Simulation summary

compound	symmetry	case	method	result	expt.
AuCu3-type YSn3	Pm-3m	on the lattice of YIn3	MACE-MPA-0 (machine-learned potential)	longitudinal speed of sound in a polycrystal 3.808 km/s; transverse speed of sound in a polycrystal 1.618 km/s; elastic Debye temperature 185.9 K	unstrained YSn3 (Pm-3m): Debye temperature = 210 K (calorimetric)
NiCrAlO4	No. 74	-	PBE+U	lattice constant a 5.797 Å; lattice constant b 6.029 Å; lattice constant c 8.214 Å	-